DFT results

Formula, Symmetry, System, Method, Calculated energy band gap [eV], measured
aluminum arsenide, -, -, HSE06, 2.29, band gap = 2.16 eV
trigonal In2SeS, P-3m1, "freestanding sheet, layer count 2", PBEsol+D3, 1.07, -
TiNbS4, Cmmm, "(100) surface, 12.5 Å film", RPBE, 0.00, -
hexagonal LaH3O3, P6_3/m, -, HSE06@PBE, 5.62, -
tetragonal HfNbCN, P4/mmm, -, PBE, 0.00, -
monoclinic HfNbSe4, P2/m, -, r2SCAN+rVV10, 0.00, -
orthorhombic Ni2GeSi, Pmm2, "(110) face, slab thickness = 4.6 Å", PBE, 0.00, -
O1-nickel dioxide, P-3m1, -, revPBE, 0.77, -
rhombohedral Mg4TeSe3, R3m, "(11-20) face, slab thickness = 8.7 Å", PBEsol, 2.40, -
monoclinic Al6AsPN4, Cm, -, PBE, 2.20, -
In2Al2PAs3, Amm2, -, HSE06, 1.72, -
tiemannite (mercuric selenide), -, -, PBE0, 0.00, band gap = 0.0 eV (zero-gap material)